Formula	Space group	Case	Functional	Remark	Result	observed
CoTa	Cmcm	-	r2SCAN meta-GGA	-	isotropic aggregate VS 2.656 km s⁻¹; ΘD (elastic) 366.9 K	-
Ba2Ni3O5	Immm	on the lattice of Ba2Cu3O5	DFT (PBEsol)	-	near-Fermi-level density of states (DOS, window half-width ≈ 0.2 eV) 0.928 states/eV per atom; spin polarisation near the Fermi level -41.44 %	-
S10V4Zr	P-3m1	-	TASK	-	magnetization M 0.27 Bohr magnetons per atom	-
L12 FePt3	Pm-3m	+1.6% biaxial strain in the (001) plane	DFT-LDA	not the ground state	calculated bandgap energy 0.00 eV	-
C2Hf3ScSe2	P3m1	-	DFT (PBEsol)	-	E_f -1.28 eV atom⁻¹	-
F4Pt	I4_1md	-	PET-OMAD-S (machine-learned potential)	-	volume per atom 13.1 Å3/atom	F4Pt (Fdd2): volume = 12.71 Å³/atom (293 K, diffraction)
Ag13In3	Amm2	-1% uniaxial strain along [100]	r2SCAN meta-GGA	-	calculated bandgap energy 0.00 eV	-
CdMn3O8Te	Fdd2	-	r2SCAN meta-GGA	-	maximum local spin moment 4.460 μ_B	-
As2S2Sb4Se	P1	ordered Cm structure	optB88-vdW	doubtful: it includes the strain energy of another functional's geometry	total energy with respect to the C2/m-ordered phase -13.42 meV atom⁻¹	-
Co8Hf3Sc	R3m	-	vdW-DF3-opt1	-	near-Fermi-level density of states (DOS, window half-width ≈ 0.4 eV) 1.293 states/eV per atom	-
C2N4O4S3	C2/c	-	SCAN+rVV10	-	harmonic average of the effective mass of holes over crystal directions 3.430 mₑ	-
CoRh4	I4/m	on the lattice of IrRh4	DFT (PBEsol)	-	K0 212 GPa	-